Task: estimate the BLYP result for A15 Nb3Ga (space group Pm-3n).
Answer: volume 18.2 Å³ per atom
As measured, it has a volume of 17.21 Å³/atom (diffraction).

Task: estimate the PET-OMAD-S (machine-learned potential) result for cubic Cs₃Sb (+2.4% equibiaxial strain in (110), other strain components zero) (remark: without LO-TO splitting).
Answer: highest optical phonon frequency at Γ 71 cm-1